Simulation summary

| Compound | Space group | Case | Functional | Remark | Result | observed |
|---|---|---|---|---|---|---|
| SnCoRu2 | Fm-3m | - | rev-vdW-DF2 | - | E_form 0.17 eV per atom | - |
| Al3CuNiRu3 | Amm2 | - | DFT (PBE) | - | unit-cell parameter a 3.015 Å; unit-cell parameter b 8.361 Å; lattice parameter c 8.309 Å; crystallographic density D_x 8.028 g/cm³; mean nearest-neighbour distance 2.553 Å; shortest center-to-vertex distance in the Ru coordination polyhedron 2.566 Å | - |
| RuSi | Fm-3m | at 4.5 GPa | r2SCAN meta-GGA | - | enthalpy relative to the P213 phase 748.4 meV atom⁻¹ | - |
| Mn4S2TeSe | P-6m2 | - | DFT (PBEsol) | not the ground state; doubtful | net spin moment 1.92 μB per atom | - |
| AlInYN3 | I4mm | - | DFT (PBEsol) | - | volume per atom 12.0 Å³/atom | - |
| In6P5N | P31m | - | r2SCAN meta-GGA | - | average electron effective mass 0.06 m₀ | - |
| FeKRb2F6 | Fm-3m | - | DFT (PBEsol) | - | net spin moment 0.50 μB per atom | - |
| Be2KBO3F2 | R32 | at 5 GPa | PET-OMat-S (machine-learned potential) | - | volume per atom 10.6 Å³/atom | Be2KBO3F2 (R32) at ambient pressure: volume 11.78 Å³/atom (diffraction) |